We ran r²SCAN+rVV10 with HSE06 band edges on the orthorhombic perovskite BaTiO3(010)/tetragonal Bi2O2Se(103) interface and found that its conduction offset (film less substrate) is 0.93 eV.

We ran DFT (r2SCAN) on NbInSeS [#156] and found that its universal anisotropy index is 3.5.

When a Nb-on-Ti substitution (Nb(Ti)) in Ruddlesden–Popper Ti2Sr3O7 [#139] (under the most favorable growth conditions for the defect) is calculated with r²SCAN with HSE06 band edges (remark: further charges may be stable), the formation energy with Fermi level in mid gap is -1.68 eV.

We ran r²SCAN0 on 1T-TiTe2 [P-3m1] and found that its calculated band gap is 0.00 eV. In experiments on TiTe2 (P-3m1), the band gap is 0 eV (metallic, no gap).

We ran r²SCAN+rVV10 on NaF(001) covered by Ga(010) (remark: this method failed a lab check: a work of adhesion's change between two substrates) and found that its work of separation is 0.27 J/m² and its work of adhesion (at most twice the metal's surface energy) is 0.27 J/m².

When the tetragonal Bi2O2Te(101)/InSe(0001) [P-6m2] interface is calculated with r²SCAN+rVV10 with HSE06 band edges (remark: this method missed its lab check), the conduction offset (film less substrate) is 0.03 eV.

When a N self-interstitial (N(i)) in TaSr2N3 [#15] is calculated with r²SCAN with HSE06 band edges, the unpaired electrons (charge +2) is 1.

When the tetragonal YSi2(001)/sulvanite-type Cu3VSe4(100) interface is calculated with r²SCAN+rVV10 (remark: this method failed a lab check: work of separation), the work of separation is 0.92 J/m².